compound	symmetry	lab value	theory	net spin moment [μB/atom]
AgLiSb	F-43m	-	r²SCAN	0.00
Ag2HgSe2SnTe2	C2	-	r2SCAN+rVV10	0.00
MgCu2-type Fe2Zr	-	saturation moment per atom = 1.047 μB (4.2 K, saturation magnetization)	r²SCAN	1.19
ordered Zr0.5Ti0.5N	P6_3/mmc	-	HSE06	0.00
Ca3HfSn2N6	P-3m1	-	r2SCAN+rVV10	0.00
N2O9Si6	R-3c	-	r2SCAN+rVV10	0.00
HfTa2	P-3m1	-	r2SCAN+D4	0.00
SrMn2GaAs3	R3m	-	r²SCAN	0.00
bixbyite-type alumina	-	-	r²SCAN	0.00
As4Ga3GeLa2NaO2	P3m1	-	HSE06	0.00
BaCd4Na2	I4/mmm	-	r²SCAN	0.00
SiAs (silicon arsenide)	R3m	-	r2SCAN+D4	0.00
LaMnAsO6	P312	-	r²SCAN	0.00
BiLu2Pt2Sb	I-42d	-	r2SCAN+rVV10	0.00
CaHgTi2O6	Ama2	-	r2SCANh	0.00
GaTaZn2	P4/mmm	-	r²SCAN	0.00